{"compound": "orthorhombic GeSe", "lab value": "volume 22.91 Å³/atom (diffraction)", "method": "HSE06", "average volume per atom [Å^3/atom]": 24}
{"compound": "cubanite (CuFe2S3)", "space_group": "Pnma", "method": "PBEsol", "remark": "it relaxed far from the starting structure", "theoretical bandgap [eV]": 0.0}